First-principles data

- rhombohedral WV₂TaC₄ [R3m]: SOGGA11 electronic DOS in a window of about ±0.2 eV centered on the Fermi energy 0.471 states/eV per atom
- paramontroseite VO₂, -2% biaxial strain parallel to (001): DFT-HSE06 (remark: doubtful) calculated E_gap 1.08 eV [experiment: unstrained VO2 (monoclinic M1, P21/c): band gap = 0.6 eV]
- rhombohedral Pb₇S₂Se₃Te₂ [R3m]: r2SCAN+rVV10 effective mass of electrons 0.44 m0
- orthorhombic AgNCO [Cmcm], +1% biaxial strain parallel to (100): GLLB-SC calculated minimum direct band gap 3.587 eV
- monoclinic BaSr₃Au₄Sn₂ [C2]: DFT-r2SCAN calculated E_gap 0.00 eV
- Hg3SeTe2 [Pmm2]: rev-vdW-DF2 ΔHf -0.17 eV per atom
- TlCdInI3Br3 [P1]: DFT-PBEsol volume per atom 36.7 Å³/atom
- orthorhombic Zr₂Fe₂Al [Immm], ε_[100] = +1.5%, uniaxial: EAM (force field) volume per atom 16.7 Å³/atom
- hexagonal CaIrB [P-6m2]: DFT-PBEsol electronic DOS in a window of about ±0.2 eV centered on the Fermi energy 0.338 states/eV per atom, average Fermi velocity 5.512 10⁵ m/s, G_VRH 42.16 GPa, Hill-averaged Young's modulus 113.6 GPa, c11 241.2 GPa, c12 167.7 GPa
- monoclinic CuSiS₃ [C2/m]: EV93 net magnetization 0.14 μB/atom
- cubic Cs₂CdGeCl₆ [Fm-3m]: DFT-HSE06 (remark: without LO-TO splitting) ω_max(Γ) 264 cm-1
- rhombohedral Hg₂Cd₃S₄Se [R3m]: DFT-PBEsol volume per atom 25.6 Å³/atom
- monoclinic BeZn₃Te₂S₂ [C2]: MN15 (remark: doubtful: it includes the strain energy of another functional's geometry) alloy formation enthalpy from the I-42m parent compounds BeZn₃Te₄ and BeZn₃S₄ 38.44 meV/atom
- cubic Ba₂LaAsO₆ [Fm-3m]: SOGGA effective mass of electrons 0.53 m0
- hexagonal ZrCuSn [P6₃mc], ε_biax = +1.5% in the (0001) plane, all other strains zero: DFT-PBEsol electronic DOS in a window of about ±0.2 eV centered on the Fermi energy 0.371 states/eV per atom, strain energy per atom 7.396 meV/atom, mean in-plane stress (negative in compression) 4.242 GPa
- HfTiMoCo [P4mm]: DFT-r2SCAN volume per atom 15.8 Å³/atom
- trigonal HgZn₃S₃Se [P3m1]: PET-OMAD-S (machine-learned potential) bulk modulus 67 GPa
- orthorhombic SnTe [Pnma], under 3 GPa pressure: r2SCAN+rVV10 (remark: without LO-TO splitting) ω_max(Γ) 148 cm-1
- rhombohedral RbCs₄AuP₂ [R-3m]: DFT-r2SCAN harmonic mean of the directional hole effective masses 0.849 m0
- rhombohedral CuInSiGeO₆ [R3]: DFT-PBEsol volume per atom 9.5 Å³/atom
- tetragonal Au₂AlGaS₄ [I-4]: PET-OMat-S (machine-learned potential) volume per atom 21.5 Å³/atom
- SrIrRhO6 [P312]: PBEsol+SOC (remark: doubtful) electronic DOS in a window of about ±0.2 eV centered on the Fermi energy 0.704 states/eV per atom, largest on-site spin moment 0.028 μB
- ZnCdBr4 [P2221]: OFR2 harmonic mean of the directional hole effective masses 1.102 m0
- NaAgHgSiTe4 [I-4]: DFT (LDA) effective mass of electrons 0.08 m0